{"compound": "Hf2Al", "space_group": "Cmcm", "method": "WC", "volume [Å³ per atom]": 20}
{"compound": "Fe₂CoB₂", "space_group": "P4/mbm, no. 127", "method": "r2SCAN", "remark": "doubtful", "lowest optical phonon at the zone centre (negative if imaginary) [cm⁻¹]": 182.2}
{"compound": "Zr2SnSSe5", "space_group": "P3m1", "method": "LDA", "remark": "doubtful: it includes the strain energy of another functional's geometry", "formation energy [eV per atom]": -1.1}
{"compound": "phosphorus pentoxide", "space_group": "P6₃/mmc, no. 194", "method": "PBEsol+D3(BJ)", "electron effective mass [electron masses]": 0.55}
{"compound": "CaFeOTe", "space_group": "P2₁/m, no. 11", "system": "-2% (001) biaxial strain", "method": "r2SCAN", "magnetic moment [μB per atom]": 0.0}
{"compound": "MnGe₂", "space_group": "C2/m, no. 12", "method": "HSE06", "remark": "doubtful: it includes the strain energy of another functional's geometry", "formation energy [eV per atom]": 0.5}
{"compound": "Ag₂CdSnSTe₃", "space_group": "Cc, no. 9", "method": "r2SCAN", "elastic Debye temperature [K]": 161.7}
{"compound": "MoWAl6", "space_group": "C2/m", "method": "vdW-DF-C09", "remark": "doubtful: it includes the strain energy of another functional's geometry", "formation energy [eV per atom]": -0.2}
{"compound": "Fe₅Co₂Ni", "space_group": "R3m, no. 160", "method": "PBEsol+DMFT", "largest lasting moment of a d shell in the paramagnet [μB]": 2.177, "largest instantaneous moment of a d shell [μB]": 2.552}
{"compound": "Cr₂AlN", "space_group": "P6₃/mmc, no. 194", "method": "PET-OMat-S (machine-learned potential)", "formation energy [eV per atom]": -0.4}
{"compound": "ScPdCu₃Ni", "space_group": "R3m, no. 160", "system": "+1.5% (0001) biaxial strain", "method": "HSE06", "calculated band gap [eV]": 0.0}
{"compound": "Fe3Co4Pt3", "space_group": "P3m1", "method": "HSE06", "density of states within about 0.2 eV of the Fermi level [states/eV per atom]": 0.345, "spin polarisation near the Fermi level [%]": -24.30, "largest spin moment on one atom [μB]": 3.225}
{"compound": "NiZn₇", "space_group": "Fm-3m, no. 225", "system": "-3.6% (111) biaxial strain", "method": "r2SCAN", "volume [Å³ per atom]": 13}
{"compound": "YIr₂B₂", "space_group": "Fddd, no. 70", "method": "MACE-MPA-0 (machine-learned potential)", "remark": "doubtful: it relaxed to a cell whose proportions differ from the given one's by over 8%", "formation energy [eV per atom]": -0.7}
{"compound": "Nb8V", "space_group": "I4/mmm", "method": "optB88-vdW", "density of states within about 0.2 eV of the Fermi level [states/eV per atom]": 1.490}
{"compound": "Cs₂GeCl₅Br", "space_group": "I4mm, no. 107", "method": "PBEsol", "remark": "doubtful", "hole mass (harmonic mean over directions) [m_e]": 1.349}
{"compound": "Cd₂Zn₅S₅Se₂", "space_group": "R3m, no. 160", "method": "r2SCAN", "hole mass (harmonic mean over directions) [m_e]": 0.377}
{"compound": "strontium hexafluoroplumbate", "space_group": "R-3, no. 148", "method": "PET-MAD-S 1.6+D3(BJ) (machine-learned potential)", "formation energy [eV per atom]": -3.0}
{"compound": "K2NiF4-type strontium orthostannate", "space_group": "I4/mmm, no. 139", "system": "pressurized to 3 GPa", "observed": "Sr2SnO4 (I4/mmm) at ambient pressure: a = 4.053, c = 12.6 Å (powder XRD)", "method": "HSE06", "lattice constant a [Å]": 4.027, "lattice constant c [Å]": 12.54, "density [g/cm³]": 5.849, "mean distance to the nearest neighbour [Å]": 2.129}
{"compound": "TiW₂O₈", "space_group": "P-3m1, no. 164", "system": "keeping the ZrW₂O₈ lattice", "method": "r²SCAN0", "calculated band gap [eV]": 4.8}
{"compound": "Mg₂BeCd₂HgTe₆", "space_group": "Pm, no. 6", "method": "PBEsol", "volume [Å³ per atom]": 32}
{"compound": "Zr₄PdPt₃Ge₄", "space_group": "Pm, no. 6", "method": "r2SCAN", "formation energy [eV per atom]": -1.1}
{"compound": "Pb₆SSe₃Te₂", "space_group": "P3m1, no. 156", "method": "r2SCAN", "remark": "doubtful", "electron effective mass [electron masses]": 0.15}
{"compound": "NaCdF₃", "space_group": "Pm-3m, no. 221", "method": "PET-MAD-S 1.6+D3(BJ) (machine-learned potential)", "shear modulus (Hill average) [GPa]": 22.09, "Young's modulus (Hill average) [GPa]": 59.82, "elastic constant C11 [GPa]": 143.6, "elastic constant C12 [GPa]": 30.87, "elastic constant C44 [GPa]": 10.37, "Poisson's ratio (Hill average)": 0.354}
{"compound": "BeMg₂SeTe₂", "space_group": "Imm2, no. 44", "system": "-1.2% (010) biaxial strain", "method": "r2SCAN", "volume [Å³ per atom]": 27}
{"compound": "WRh2Al", "space_group": "P4/mmm", "system": "-2% biaxial strain in the (100) plane", "method": "PET-OMat-S (machine-learned potential)", "volume [Å³ per atom]": 14}
{"compound": "PdCu₄", "space_group": "Immm, no. 71", "method": "PBEsol", "formation energy [eV per atom]": -0.1}
{"compound": "Zn₆Hg₂S₆TeSe", "space_group": "Imm2, no. 44", "system": "-1.6% (001) biaxial strain", "method": "HSE06", "lattice constant a [Å]": 7.878, "lattice constant b [Å]": 7.900, "lattice constant c [Å]": 11.59, "density [g/cm³]": 5.489, "mean distance to the nearest neighbour [Å]": 2.389, "shortest distance from Te to its first shell of neighbours [Å]": 2.583}
{"compound": "Pb2FeNbO6", "space_group": "Fm-3m", "system": "+2.4% uniaxial strain along [110], other dimensions held", "observed": "unstrained PbFe0.5Nb0.5O3 (perovskite, Cm): band gap = 2.67 eV (ceramic)", "method": "r2SCAN", "remark": "not the ground state; doubtful: two programs disagree under PBEsol", "calculated band gap [eV]": 1.1}
{"compound": "CsNa₂PSe₄", "space_group": "I-42m, no. 121", "method": "PBEsol", "volume [Å³ per atom]": 30}
{"compound": "C₄H₁₂Si", "space_group": "Pnma, no. 62", "method": "DD-PBE0", "calculated smallest direct gap [eV]": 9.549}
{"compound": "H₂CoO₂", "system": "freestanding sheet, FM configuration", "method": "PBEsol", "work function [eV]": 1.8}